Relaxed structures from a DFT study of interstitial Mn in MoSi2 (P6222)

They can include metastable forms and reference structures, such as a clean host or a free molecule. Learned potentials proposed many of the starting structures, and made any amorphous part.

A periodic cell (MnMo24Si48, charge +1, atomic moments summing to 3.7 μB), relaxed in r2SCAN:
73
Lattice="0 -7.9397 -6.5772 0 -7.9397 6.5772 -9.1679 0 -6.5772" pbc="T T T"
Si -8.07 -8.611 -10.941
Mo -8.027 -9.938 -8.753
Si -8.043 -7.295 -8.754
Mo -5.729 -5.96 -8.757
Si -7.994 -4.632 -8.762
Si -5.711 -8.609 -8.73
Si -6.907 -13.205 -6.571
Mo -4.601 -11.847 -6.562
Si -6.872 -10.616 -6.561
Si -4.613 -9.26 -6.591
Mo -6.865 -7.948 -6.564
Mo -2.29 -7.945 -6.561
Si -9.133 -6.671 -6.57
Si -4.576 -6.652 -6.556
Si -6.872 -5.274 -6.56
Mo -4.586 -3.99 -6.562
Si -6.856 -2.676 -6.568
Mo -9.125 -3.942 -6.541
Si -3.457 -8.701 -4.484
Si -3.424 -3.229 -4.491
Mo -8.02 -13.909 -4.388
Si -5.752 -12.578 -4.392
Si -8.011 -11.272 -4.377
Si -3.41 -11.295 -4.392
Mo -5.75 -9.938 -4.377
Mo -1.144 -9.936 -4.362
Si -8.034 -8.604 -4.374
Si -5.722 -7.322 -4.36
Si -1.139 -7.293 -4.359
Mo -8.028 -5.967 -4.387
Mo -3.439 -5.968 -4.369
Si -5.739 -4.642 -4.354
Si -1.159 -4.611 -4.362
Si -7.979 -3.328 -4.364
Mo -5.736 -1.998 -4.359
Si -5.807 -15.279 -4.266
Si -3.456 -7.606 -2.424
Si -3.375 -4.32 -2.433
Si -3.462 -15.214 -2.184
Mo -1.152 -13.915 -2.182
Si -3.42 -12.6 -2.184
Si -5.76 -11.283 -2.196
Si -1.171 -11.27 -2.158
Mo -3.456 -10.006 -2.206
Mo -8.026 -9.94 -2.187
Si -5.756 -8.63 -2.182
Si -1.09 -8.607 -2.174
Si -8.058 -7.309 -2.185
Mo -5.818 -5.999 -2.184
Mo -1.072 -5.939 -2.187
Si -8.008 -4.641 -2.175
Si -5.787 -3.334 -2.175
Si -1.115 -3.3 -2.181
Mo -3.423 -1.928 -2.206
Mn -3.475 -5.953 -1.127
Si -0.005 -14.601 0.016
Si -2.299 -13.224 0.02
Mo -0.012 -11.926 0.013
Si -2.262 -10.613 -0.014
Si -4.59 -9.305 -0.003
Si -0.004 -9.258 0.018
Mo -6.923 -7.998 0.036
Mo -2.277 -8.019 0.019
Si -2.287 -2.642 0
Si -0.023 -1.32 0.009
Si -4.818 -6.819 0.249
Si -2.048 -5.164 0.227
Mo -1.129 -9.935 2.198
Si -3.47 -8.579 2.188
Si -1.124 -7.298 2.186
Mo -3.441 -5.966 2.192
Si -1.084 -4.599 2.302
Si -1.124 -8.593 4.383

A periodic cell (MnMo24Si48, charge +1), relaxed in r2SCAN with forces of up to 0.12 eV/Å left:
73
Lattice="0 -7.9397 -6.5772 0 -7.9397 6.5772 -9.1679 0 -6.5772" pbc="T T T"
Si -8.048 -8.609 -10.94
Si -7.992 -4.635 -8.75
Mo -8.025 -9.94 -8.744
Si -5.717 -8.586 -8.744
Si -8.034 -7.287 -8.746
Mo -5.744 -5.96 -8.742
Si -6.903 -13.221 -6.558
Si -4.637 -9.274 -6.595
Mo -6.865 -7.952 -6.555
Mo -2.29 -7.943 -6.553
Si -9.143 -6.655 -6.558
Mo -4.582 -3.994 -6.553
Si -6.863 -2.677 -6.56
Si -9.165 -14.597 -6.549
Mo -4.61 -11.889 -6.542
Si -6.876 -10.621 -6.538
Si -4.583 -6.652 -6.537
Si -6.877 -5.28 -6.548
Mo -9.163 -3.971 -6.547
Si -3.47 -8.727 -4.517
Si -3.414 -3.209 -4.515
Mo -8.018 -13.908 -4.377
Si -5.761 -12.57 -4.375
Si -8.012 -11.27 -4.361
Si -3.413 -11.315 -4.379
Mo -5.754 -9.938 -4.359
Mo -1.14 -9.945 -4.373
Si -8.034 -8.603 -4.357
Si -1.132 -7.321 -4.366
Mo -8.032 -5.964 -4.381
Si -5.748 -4.618 -4.363
Si -7.998 -3.327 -4.367
Mo -5.738 -1.988 -4.372
Si -5.757 -15.248 -4.313
Si -5.723 -7.325 -4.342
Mo -3.439 -5.968 -4.34
Si -1.158 -4.606 -4.342
Si -3.347 -7.691 -2.469
Si -3.498 -4.249 -2.459
Si -3.466 -15.212 -2.158
Mo -1.139 -13.917 -2.164
Si -3.417 -12.606 -2.157
Si -5.767 -11.282 -2.178
Si -1.165 -11.294 -2.169
Mo -3.448 -10.032 -2.191
Mo -8.024 -9.939 -2.173
Si -5.74 -8.614 -2.168
Si -1.047 -8.638 -2.162
Si -8.057 -7.301 -2.173
Mo -1.069 -5.987 -2.207
Mo -5.819 -5.948 -2.207
Si -8.018 -4.649 -2.17
Si -5.828 -3.306 -2.165
Si -1.135 -3.318 -2.168
Mo -3.434 -1.909 -2.191
Mn -3.455 -5.975 -1.409
Si -2.293 -13.224 0.039
Mo -0.008 -11.924 0.026
Si -2.24 -10.604 -0.016
Si 0.001 -9.254 0.04
Si -4.579 -9.241 -0.008
Mo -6.883 -7.965 0.032
Mo -2.263 -7.983 0.031
Si -2.295 -2.694 -0.006
Si -0.011 -1.321 0.018
Si -4.708 -6.659 0.18
Si -2.179 -5.278 0.167
Mo -1.13 -9.932 2.217
Si -3.465 -8.56 2.199
Si -1.118 -7.304 2.2
Mo -3.439 -5.966 2.264
Si -1.125 -4.629 2.261
Si -1.117 -8.594 4.4

A periodic cell (MnMo54Si108, charge -1, atomic moments summing to 1.9 μB), relaxed in r2SCAN:
163
Lattice="0 0 13.1544 13.7519 0 0 6.876 11.9095 0" pbc="T T T"
Si 11.47 2.635 0.005
Mo 9.171 3.962 0.003
Si 11.457 5.264 0
Si 16.048 5.28 0.001
Si 4.581 6.631 0.001
Si 9.172 6.648 0
Mo 11.458 7.948 0.002
Mo 16.035 7.938 -0.001
Si 9.16 9.276 0.005
Mn 0.001 0.003 1.132
Si 3.515 0.698 2.192
Si 8.028 0.654 2.192
Mo 5.737 1.993 2.192
Mo 10.264 2.01 2.22
Si 3.425 3.333 2.209
Si 7.984 3.338 2.196
Si 12.613 3.292 2.188
Si 5.748 4.628 2.195
Si 10.343 4.62 2.192
Si 14.929 4.616 2.2
Mo 12.614 5.948 2.189
Mo 3.439 5.956 2.197
Mo 8.016 5.965 2.189
Si 5.7 7.296 2.199
Si 10.287 7.292 2.192
Si 14.882 7.284 2.195
Si 8.017 8.62 2.187
Si 12.645 8.574 2.196
Si 17.205 8.579 2.209
Mo 10.365 9.902 2.22
Mo 14.893 9.919 2.192
Si 17.114 11.213 2.193
Si 12.601 11.258 2.192
Mo 1.22 2.028 2.257
Mo 19.41 9.885 2.258
Si 12.274 0.663 2.435
Si 8.354 11.248 2.435
Si 10.264 0.639 4.416
Si 1.119 0.684 4.43
Si 5.723 0.659 4.393
Mo 3.482 2.005 4.417
Mo 8.014 1.991 4.39
Si 5.751 3.324 4.394
Si 10.322 3.341 4.398
Si 14.941 3.342 4.399
Si 3.43 4.629 4.392
Si 7.998 4.628 4.385
Si 12.586 4.62 4.381
Mo 5.727 5.949 4.389
Mo 10.314 5.957 4.379
Mo 14.902 5.964 4.39
Si 8.043 7.292 4.381
Si 12.631 7.284 4.385
Si 17.199 7.283 4.392
Si 5.687 8.57 4.399
Si 10.307 8.571 4.398
Si 14.878 8.588 4.394
Mo 12.615 9.922 4.391
Mo 17.147 9.908 4.418
Si 19.51 11.228 4.431
Si 10.365 11.274 4.416
Si 14.905 11.254 4.393
Mo 12.576 2.014 4.451
Mo 8.052 9.899 4.452
Mo 2.298 0.006 6.586
Mo 6.876 0.001 6.58
Si 4.598 1.299 6.584
Si 9.158 1.304 6.585
Si 13.751 1.304 6.598
Si 2.301 2.678 6.584
Si 6.876 2.676 6.578
Si 11.445 2.687 6.591
Mo 4.59 3.982 6.586
Mo 9.164 3.978 6.576
Mo 13.756 3.983 6.58
Si 6.875 5.273 6.579
Si 11.461 5.278 6.576
Si 16.047 5.277 6.581
Si 4.582 6.634 6.581
Si 9.168 6.634 6.576
Si 13.754 6.638 6.58
Mo 6.872 7.928 6.58
Mo 11.464 7.934 6.576
Mo 16.039 7.928 6.586
Si 9.183 9.224 6.591
Si 13.753 9.236 6.579
Si 18.327 9.233 6.584
Si 6.878 10.608 6.598
Si 11.471 10.608 6.585
Si 16.031 10.613 6.584
Mo 18.33 11.905 6.586
Si 3.471 0.655 8.763
Si 8.036 0.652 8.767
Si 12.626 0.653 8.751
Mo 1.154 1.989 8.762
Mo 5.743 1.984 8.761
Mo 10.301 1.988 8.765
Si 3.422 3.334 8.763
Si 8.003 3.319 8.768
Si 12.581 3.34 8.757
Si 5.755 4.618 8.769
Si 10.33 4.623 8.771
Si 14.921 4.63 8.762
Mo 8.027 5.95 8.771
Mo 3.439 5.955 8.769
Mo 12.602 5.962 8.771
Si 5.708 7.281 8.762
Si 10.3 7.288 8.771
Si 14.875 7.292 8.769
Si 8.048 8.571 8.757
Si 12.627 8.592 8.768
Si 17.207 8.577 8.764
Mo 10.328 9.924 8.765
Mo 14.887 9.926 8.761
Mo 19.476 9.922 8.762
Si 8.004 11.258 8.751
Si 12.594 11.259 8.766
Si 17.158 11.257 8.763
Si 1.158 0.63 10.914
Si 10.266 0.643 10.947
Mo 3.476 2.013 10.93
Mo 12.595 2.021 10.899
Si 14.945 3.34 10.934
Si 12.575 4.638 10.95
Si 8.053 7.274 10.949
Si 5.684 8.571 10.934
Mo 8.033 9.89 10.898
Mo 17.154 9.9 10.931
Si 10.363 11.269 10.947
Si 19.471 11.282 10.915
Si 5.723 0.656 10.954
Mo 8.015 1.988 10.958
Si 5.753 3.32 10.952
Si 10.334 3.321 10.965
Si 3.432 4.628 10.954
Si 8.005 4.615 10.962
Mo 5.728 5.948 10.957
Mo 10.314 5.956 10.967
Mo 14.901 5.964 10.958
Si 12.624 7.297 10.962
Si 17.197 7.284 10.954
Si 10.295 8.591 10.965
Si 14.876 8.592 10.953
Mo 12.614 9.925 10.958
Si 14.906 11.255 10.954
Si 13.901 1.569 12.916
Si 6.729 10.344 12.917
Mo 2.361 0.039 13.091
Mo 6.877 0 13.148
Si 4.598 1.301 13.135
Si 9.165 1.288 13.146
Mo 13.754 4.012 13.126
Mo 6.875 7.899 13.125
Si 11.464 10.623 13.146
Si 16.032 10.61 13.135
Mo 18.269 11.872 13.092
Si 2.351 2.691 13.152
Si 6.881 2.666 13.15
Mo 4.595 3.973 13.153
Si 6.881 5.252 13.15
Si 13.748 6.659 13.15
Si 13.748 9.245 13.151
Si 18.279 9.22 13.152

A periodic cell (MnMo54Si108, charge -3), relaxed in r2SCAN:
163
Lattice="0 0 13.1544 13.7519 0 0 6.876 11.9095 0" pbc="T T T"
Si 11.471 2.629 0.009
Mo 4.596 3.975 0.001
Mo 9.171 3.959 0.006
Si 11.456 5.261 -0.001
Mo 16.03 7.935 0.001
Mo 11.455 7.952 0.006
Si 9.155 9.282 0.009
Mn 13.751 0.001 1.095
Si 3.503 0.689 2.199
Si 8.032 0.653 2.192
Mo 5.74 1.993 2.19
Mo 10.27 2.014 2.229
Si 3.428 3.327 2.208
Si 7.986 3.334 2.199
Si 12.615 3.289 2.179
Si 5.747 4.628 2.195
Si 10.345 4.617 2.19
Si 14.933 4.602 2.196
Mo 12.615 5.945 2.184
Mo 3.437 5.954 2.193
Mo 8.014 5.964 2.184
Si 5.695 7.307 2.196
Si 10.282 7.292 2.19
Si 14.881 7.281 2.195
Si 8.012 8.62 2.179
Si 12.641 8.576 2.199
Si 17.2 8.582 2.208
Mo 10.359 9.896 2.229
Mo 14.888 9.916 2.19
Si 17.124 11.22 2.2
Si 12.595 11.256 2.192
Mo 1.25 2.017 2.261
Mo 19.379 9.893 2.26
Si 12.329 0.665 2.402
Si 8.297 11.245 2.401
Si 10.264 0.637 4.409
Si 1.124 0.677 4.416
Si 5.722 0.659 4.392
Mo 3.492 2.008 4.425
Mo 8.004 1.987 4.396
Mo 12.573 2.015 4.446
Si 5.747 3.324 4.395
Si 10.322 3.34 4.395
Si 14.944 3.34 4.389
Si 3.43 4.628 4.389
Si 7.995 4.628 4.382
Si 12.584 4.615 4.376
Mo 5.725 5.947 4.389
Mo 10.312 5.955 4.377
Mo 14.9 5.963 4.389
Si 8.041 7.295 4.376
Si 12.63 7.283 4.382
Si 17.195 7.281 4.389
Si 5.681 8.57 4.389
Si 10.303 8.571 4.395
Si 14.878 8.586 4.396
Mo 8.052 9.896 4.445
Mo 12.621 9.923 4.397
Mo 17.132 9.9 4.427
Si 19.5 11.232 4.417
Si 10.361 11.272 4.409
Si 14.903 11.251 4.393
Mo 2.298 0.007 6.586
Mo 6.875 0.001 6.58
Si 4.598 1.296 6.584
Si 9.158 1.301 6.582
Si 13.75 1.3 6.589
Si 2.301 2.679 6.58
Si 6.875 2.678 6.577
Si 11.446 2.684 6.587
Mo 4.59 3.985 6.593
Mo 9.165 3.978 6.575
Mo 13.757 3.984 6.58
Si 6.874 5.273 6.577
Si 11.46 5.278 6.573
Si 16.046 5.278 6.578
Si 4.58 6.633 6.577
Si 9.167 6.634 6.573
Si 13.753 6.638 6.577
Mo 6.87 7.928 6.58
Mo 11.462 7.934 6.575
Mo 16.036 7.927 6.593
Si 9.181 9.228 6.587
Si 13.752 9.234 6.577
Si 18.326 9.232 6.58
Si 6.877 10.611 6.589
Si 11.468 10.611 6.582
Si 16.029 10.615 6.584
Mo 18.328 11.905 6.587
Si 3.471 0.654 8.764
Si 8.035 0.651 8.765
Si 12.628 0.65 8.755
Mo 1.154 1.989 8.757
Mo 5.747 1.983 8.751
Mo 10.3 1.987 8.762
Si 3.421 3.335 8.76
Si 8.003 3.318 8.767
Si 12.582 3.338 8.756
Si 5.756 4.616 8.767
Si 10.329 4.622 8.771
Si 14.922 4.628 8.762
Mo 8.027 5.95 8.769
Mo 3.439 5.954 8.763
Mo 12.601 5.96 8.769
Si 5.706 7.281 8.762
Si 10.299 7.288 8.771
Si 14.872 7.293 8.767
Si 8.046 8.572 8.756
Si 12.624 8.592 8.767
Si 17.208 8.574 8.76
Mo 10.329 9.923 8.762
Mo 14.883 9.925 8.752
Mo 19.474 9.921 8.758
Si 8 11.26 8.754
Si 12.594 11.258 8.766
Si 17.156 11.256 8.764
Si 1.151 0.636 10.927
Mo 3.485 2.021 10.918
Mo 12.596 2.027 10.897
Si 5.751 3.317 10.949
Si 14.944 3.34 10.934
Si 12.572 4.638 10.948
Mo 5.722 5.94 10.947
Mo 14.903 5.969 10.947
Si 8.053 7.272 10.948
Si 5.682 8.57 10.935
Si 14.874 8.593 10.949
Mo 8.029 9.883 10.896
Mo 17.14 9.89 10.918
Si 19.476 11.274 10.927
Si 10.262 0.637 10.954
Si 5.722 0.657 10.955
Mo 8.011 1.986 10.953
Si 10.337 3.318 10.967
Si 3.432 4.628 10.951
Si 8.004 4.612 10.962
Mo 10.312 5.955 10.965
Si 12.621 7.299 10.962
Si 17.193 7.282 10.951
Si 10.289 8.593 10.967
Mo 12.613 9.924 10.954
Si 10.363 11.273 10.954
Si 14.903 11.253 10.955
Si 13.885 1.563 12.94
Si 6.741 10.348 12.941
Mo 2.37 0.075 13.084
Si 4.594 1.306 13.136
Si 9.175 1.279 13.147
Si 2.348 2.69 13.145
Si 6.881 2.663 13.149
Mo 13.747 4.024 13.113
Si 6.879 5.251 13.145
Si 13.746 6.66 13.145
Mo 6.878 7.888 13.113
Si 13.745 9.247 13.149
Si 18.278 9.221 13.145
Si 11.451 10.632 13.147
Si 16.032 10.604 13.136
Mo 18.256 11.836 13.084
Mo 6.875 0.001 13.151
Si 16.045 5.28 13.151
Si 4.581 6.631 13.151
Si 9.17 6.65 13.153

A periodic cell (MnMo54Si108, charge -2, atomic moments summing to 1 μB), relaxed in r2SCAN:
163
Lattice="0 0 13.1544 13.7519 0 0 6.876 11.9095 0" pbc="T T T"
Si 11.476 2.623 0.009
Mo 9.173 3.959 0.004
Si 11.457 5.258 0
Si 9.171 6.652 0
Mo 11.456 7.95 0.004
Si 9.152 9.287 0.009
Mn 13.751 0.002 1.109
Si 3.514 0.698 2.195
Si 8.03 0.653 2.193
Mo 1.237 2.029 2.247
Mo 5.741 1.995 2.194
Mo 10.271 2.003 2.223
Si 3.428 3.333 2.207
Si 7.988 3.335 2.197
Si 12.619 3.281 2.183
Si 5.749 4.629 2.195
Si 10.347 4.616 2.191
Si 14.931 4.613 2.198
Mo 12.613 5.946 2.187
Mo 3.438 5.955 2.194
Mo 8.015 5.965 2.187
Si 5.697 7.298 2.198
Si 10.282 7.295 2.191
Si 14.88 7.282 2.195
Si 8.01 8.629 2.182
Si 12.64 8.575 2.197
Si 17.201 8.578 2.207
Mo 10.358 9.908 2.223
Mo 14.887 9.917 2.194
Mo 19.392 9.883 2.248
Si 17.114 11.213 2.195
Si 12.598 11.258 2.193
Si 12.307 0.641 2.434
Si 8.32 11.269 2.433
Si 10.267 0.637 4.414
Si 1.121 0.69 4.431
Si 5.722 0.659 4.394
Mo 3.486 2.008 4.422
Mo 8.013 1.99 4.392
Si 5.752 3.325 4.394
Si 10.324 3.339 4.396
Si 14.943 3.342 4.389
Si 3.429 4.629 4.39
Si 7.999 4.628 4.383
Si 12.585 4.615 4.377
Mo 5.726 5.947 4.391
Mo 10.314 5.956 4.376
Mo 14.901 5.965 4.392
Si 8.043 7.296 4.377
Si 12.629 7.283 4.383
Si 17.198 7.282 4.39
Si 5.684 8.569 4.389
Si 10.303 8.573 4.396
Si 14.876 8.586 4.394
Mo 12.614 9.922 4.393
Mo 17.141 9.904 4.422
Si 19.506 11.221 4.432
Si 10.36 11.274 4.414
Si 14.905 11.253 4.394
Mo 12.573 2.015 4.451
Mo 8.053 9.898 4.451
Mo 2.3 0.009 6.59
Mo 6.876 0 6.581
Si 4.598 1.298 6.585
Si 9.159 1.301 6.584
Si 13.748 1.301 6.594
Si 2.301 2.68 6.581
Si 6.877 2.676 6.577
Si 11.445 2.684 6.59
Mo 4.591 3.982 6.587
Mo 9.165 3.978 6.576
Mo 13.756 3.983 6.58
Si 6.875 5.273 6.578
Si 11.46 5.277 6.574
Si 16.047 5.277 6.579
Si 4.582 6.633 6.579
Si 9.168 6.634 6.573
Si 13.752 6.638 6.578
Mo 6.872 7.927 6.579
Mo 11.463 7.933 6.575
Mo 16.037 7.927 6.588
Si 9.183 9.226 6.589
Si 13.751 9.234 6.578
Si 18.327 9.23 6.581
Si 6.88 10.61 6.595
Si 11.469 10.61 6.584
Si 16.03 10.613 6.585
Mo 18.328 11.901 6.59
Si 3.473 0.652 8.764
Si 8.035 0.652 8.766
Si 12.628 0.654 8.751
Mo 1.156 1.988 8.756
Mo 5.745 1.984 8.758
Mo 10.3 1.988 8.765
Si 3.422 3.334 8.761
Si 8.003 3.319 8.767
Si 12.582 3.339 8.756
Si 5.756 4.618 8.768
Si 10.329 4.622 8.772
Si 14.921 4.628 8.761
Mo 8.028 5.949 8.77
Mo 3.438 5.955 8.766
Mo 12.601 5.961 8.771
Si 5.707 7.281 8.761
Si 10.299 7.288 8.772
Si 14.872 7.292 8.768
Si 8.046 8.571 8.756
Si 12.625 8.591 8.768
Si 17.207 8.575 8.761
Mo 10.328 9.923 8.764
Mo 14.884 9.926 8.758
Mo 19.473 9.921 8.757
Si 8 11.257 8.751
Si 12.594 11.258 8.766
Si 17.156 11.258 8.764
Si 1.164 0.627 10.911
Mo 3.481 2.016 10.923
Mo 12.596 2.025 10.896
Si 14.945 3.338 10.932
Si 12.574 4.636 10.95
Si 8.053 7.275 10.949
Si 5.683 8.573 10.932
Mo 8.03 9.886 10.896
Mo 17.147 9.896 10.924
Si 19.464 11.283 10.912
Si 10.263 0.641 10.956
Si 5.723 0.656 10.954
Mo 8.012 1.987 10.955
Si 5.755 3.32 10.951
Si 10.338 3.318 10.968
Si 3.432 4.627 10.952
Si 8.006 4.614 10.963
Mo 5.727 5.946 10.953
Mo 10.313 5.956 10.967
Mo 14.9 5.964 10.953
Si 12.622 7.297 10.963
Si 17.195 7.283 10.952
Si 10.29 8.593 10.968
Si 14.873 8.591 10.951
Mo 12.615 9.924 10.955
Si 10.364 11.27 10.956
Si 14.905 11.255 10.954
Si 13.915 1.552 12.91
Si 6.714 10.359 12.911
Mo 6.876 0 13.15
Mo 2.375 0.058 13.098
Si 4.6 1.304 13.137
Si 9.167 1.284 13.147
Si 2.356 2.694 13.149
Mo 13.756 4.011 13.121
Si 6.882 5.254 13.149
Si 13.746 6.657 13.149
Mo 6.872 7.899 13.12
Si 18.273 9.217 13.149
Si 11.461 10.626 13.147
Si 16.028 10.606 13.137
Mo 18.253 11.852 13.098
Si 6.882 2.665 13.151
Mo 4.598 3.975 13.151
Si 16.048 5.28 13.153
Si 4.581 6.631 13.153
Mo 16.03 7.935 13.152
Si 13.746 9.245 13.151

A periodic cell (MnMo24Si48, charge -1, atomic moments summing to 1.9 μB), relaxed in r2SCAN with forces of up to 0.10 eV/Å left:
73
Lattice="0 -7.9397 -6.5772 0 -7.9397 6.5772 -9.1679 0 -6.5772" pbc="T T T"
Si -8.029 -8.572 -10.945
Si -8.062 -4.572 -8.865
Mo -8.037 -9.921 -8.782
Si -8.046 -7.274 -8.753
Mo -5.714 -5.937 -8.784
Si -5.675 -8.556 -8.739
Si -4.271 -6.681 -6.803
Si -7.138 -5.174 -6.797
Si -9.134 -14.576 -6.574
Si -6.87 -13.186 -6.577
Mo -9.143 -11.892 -6.561
Mo -4.568 -11.887 -6.558
Si -6.876 -10.57 -6.561
Si -9.151 -9.232 -6.589
Si -4.576 -9.232 -6.554
Mo -6.89 -8.004 -6.611
Mo -2.227 -7.958 -6.575
Si -6.847 -2.635 -6.556
Si -9.139 -1.295 -6.568
Mn -5.71 -5.943 -5.499
Si -5.697 -15.192 -4.377
Mo -8.008 -13.885 -4.391
Si -5.728 -12.562 -4.375
Si -7.987 -11.234 -4.405
Si -3.396 -11.242 -4.371
Mo -5.709 -9.963 -4.358
Mo -1.129 -9.905 -4.392
Si -8.057 -8.576 -4.381
Si -3.416 -8.575 -4.385
Si -1.112 -7.265 -4.366
Si -1.144 -4.616 -4.37
Si -8.013 -3.297 -4.386
Si -3.371 -3.299 -4.38
Mo -5.716 -1.911 -4.356
Mo -8.084 -5.929 -4.337
Mo -3.343 -5.945 -4.337
Si -5.668 -4.349 -4.15
Si -5.771 -7.529 -4.144
Si -3.369 -15.248 -2.292
Mo -1.142 -13.882 -2.164
Si -3.383 -12.542 -2.177
Si -5.756 -11.26 -2.166
Si -1.142 -11.237 -2.191
Mo -8.012 -9.912 -2.201
Mo -3.393 -9.897 -2.204
Si -1.119 -8.578 -2.19
Si -8.027 -7.271 -2.188
Si -3.442 -7.29 -2.201
Mo -5.716 -5.937 -2.152
Mo -1.118 -5.933 -2.165
Si -7.988 -4.585 -2.2
Si -3.401 -4.607 -2.188
Si -1.179 -3.292 -2.187
Mo -3.415 -1.966 -2.2
Si -5.685 -8.652 -2.082
Si -5.743 -3.228 -2.086
Si -2.249 -13.154 0.013
Mo -4.536 -11.809 -0.033
Si -2.272 -10.582 -0.011
Si -4.546 -9.244 0.019
Mo -6.856 -7.927 0.02
Mo -2.279 -7.922 0.014
Si 0.001 -6.657 0.011
Si -4.554 -6.627 -0.001
Si -2.289 -5.239 0.002
Mo -0.026 -3.915 0
Si -2.285 -2.64 0.011
Mo -1.129 -9.906 2.192
Si -3.435 -8.583 2.174
Si -1.114 -7.257 2.203
Mo -3.418 -5.93 2.185
Si -1.146 -4.607 2.212
Si -1.082 -8.582 4.391

A periodic cell (MnMo24Si48, charge +1, net moment 4 μB), relaxed in HSE06 with forces of up to 0.10 eV/Å left:
73
Lattice="0 -7.9397 -6.5772 0 -7.9397 6.5772 -9.1679 0 -6.5772" pbc="T T T"
Si -8.071 -8.614 -10.94
Mo -8.026 -9.939 -8.751
Si -8.043 -7.293 -8.756
Mo -5.73 -5.961 -8.756
Si -7.995 -4.633 -8.763
Si -5.711 -8.611 -8.73
Si -6.908 -13.206 -6.572
Mo -4.605 -11.843 -6.571
Si -6.872 -10.615 -6.56
Si -4.614 -9.262 -6.592
Mo -6.865 -7.949 -6.568
Mo -2.289 -7.947 -6.563
Si -9.131 -6.672 -6.571
Si -4.576 -6.651 -6.554
Si -6.871 -5.275 -6.56
Mo -4.585 -3.989 -6.561
Si -6.855 -2.677 -6.566
Mo -9.123 -3.937 -6.539
Si -3.459 -8.7 -4.487
Si -3.424 -3.229 -4.493
Mo -8.017 -13.909 -4.391
Si -5.75 -12.578 -4.394
Si -8.011 -11.269 -4.376
Si -3.414 -11.294 -4.392
Mo -5.751 -9.935 -4.376
Mo -1.149 -9.934 -4.358
Si -8.035 -8.605 -4.373
Si -5.727 -7.319 -4.363
Si -1.139 -7.291 -4.359
Mo -8.033 -5.963 -4.393
Mo -3.439 -5.966 -4.36
Si -5.74 -4.645 -4.354
Si -1.154 -4.612 -4.363
Si -7.978 -3.325 -4.363
Mo -5.731 -1.999 -4.356
Si -5.81 -15.279 -4.264
Si -3.466 -7.606 -2.424
Si -3.369 -4.32 -2.432
Si -3.462 -15.214 -2.186
Mo -1.154 -13.916 -2.181
Si -3.422 -12.601 -2.185
Si -5.759 -11.283 -2.196
Si -1.171 -11.268 -2.157
Mo -3.459 -10.008 -2.207
Mo -8.024 -9.94 -2.183
Si -5.76 -8.631 -2.181
Si -1.089 -8.607 -2.174
Si -8.056 -7.306 -2.186
Mo -5.825 -5.998 -2.18
Mo -1.069 -5.938 -2.181
Si -8.01 -4.644 -2.176
Si -5.788 -3.335 -2.175
Si -1.11 -3.298 -2.18
Mo -3.421 -1.925 -2.207
Mn -3.47 -5.953 -1.119
Si -0.004 -14.602 0.015
Si -2.298 -13.225 0.022
Mo -0.009 -11.927 0.01
Si -2.26 -10.613 -0.015
Si -4.589 -9.309 -0.005
Si -0.003 -9.26 0.019
Mo -6.924 -8.006 0.037
Mo -2.275 -8.022 0.009
Si -2.287 -2.638 -0.001
Si -0.022 -1.321 0.011
Si -4.818 -6.827 0.249
Si -2.045 -5.151 0.233
Mo -1.132 -9.936 2.198
Si -3.467 -8.58 2.187
Si -1.125 -7.298 2.185
Mo -3.44 -5.967 2.183
Si -1.081 -4.597 2.307
Si -1.124 -8.594 4.383

A periodic cell (MnMo24Si48, net moment 1 μB), relaxed in HSE06 with forces of up to 0.22 eV/Å left:
73
Lattice="0 -7.9397 -6.5772 0 -7.9397 6.5772 -9.1679 0 -6.5772" pbc="T T T"
Mn -9.123 -7.809 -11.895
Si -7.696 -8.765 -10.79
Si -8.074 -7.284 -8.774
Mo -5.738 -5.958 -8.765
Si -7.998 -4.617 -8.772
Mo -7.991 -9.94 -8.714
Si -5.703 -8.584 -8.748
Si -9.032 -14.352 -6.85
Si -6.827 -13.188 -6.586
Mo -9.163 -11.884 -6.601
Mo -4.574 -11.897 -6.563
Si -6.848 -10.613 -6.567
Si -4.591 -9.239 -6.596
Mo -2.344 -7.974 -6.619
Mo -6.878 -7.931 -6.575
Si -9.161 -6.648 -6.572
Si -4.582 -6.648 -6.589
Si -6.88 -5.264 -6.587
Mo -9.164 -3.973 -6.586
Mo -4.584 -3.983 -6.565
Si -6.864 -2.65 -6.58
Si -5.674 -15.187 -4.408
Mo -7.968 -13.811 -4.375
Si -5.748 -12.548 -4.374
Si -3.424 -11.265 -4.369
Si -8.003 -11.241 -4.384
Mo -5.737 -9.913 -4.392
Si -8.037 -8.597 -4.404
Si -3.528 -8.647 -4.392
Si -5.729 -7.277 -4.396
Mo -8.024 -5.949 -4.396
Mo -3.488 -5.936 -4.376
Si -1.142 -4.666 -4.404
Si -5.766 -4.608 -4.388
Si -8.028 -3.333 -4.394
Si -3.388 -3.343 -4.387
Mo -5.678 -2.018 -4.381
Mo -1.211 -9.951 -4.331
Si -1.547 -7.297 -4.13
Mo -1.173 -13.877 -2.254
Si -8.01 -7.315 -2.252
Si -3.478 -15.237 -2.207
Si -3.436 -12.573 -2.183
Si -5.752 -11.251 -2.181
Si -1.21 -11.267 -2.197
Mo -8.017 -9.928 -2.224
Mo -3.476 -9.945 -2.173
Si -5.697 -8.583 -2.198
Si -3.481 -7.299 -2.159
Mo -5.702 -5.933 -2.218
Si -7.972 -4.607 -2.212
Si -3.436 -4.612 -2.185
Si -5.725 -3.331 -2.187
Si -1.19 -3.335 -2.217
Mo -3.456 -1.997 -2.219
Si -1.117 -8.626 -2.145
Mo -1.187 -5.938 -2.137
Si -0.094 -1.459 -0.152
Mo -6.808 -7.897 -0.061
Si -2.292 -13.245 0.004
Si -2.292 -10.62 0
Si -4.586 -9.226 -0.011
Si -0.001 -9.232 0.012
Mo -2.285 -7.95 0.011
Si -4.57 -6.635 -0.012
Si -2.308 -5.258 0.009
Si -2.31 -2.668 -0.015
Mo -1.139 -9.936 2.181
Si -3.45 -8.599 2.184
Si -1.131 -7.292 2.176
Mo -3.452 -5.96 2.18
Si -1.182 -4.602 2.184
Si -1.145 -8.579 4.361
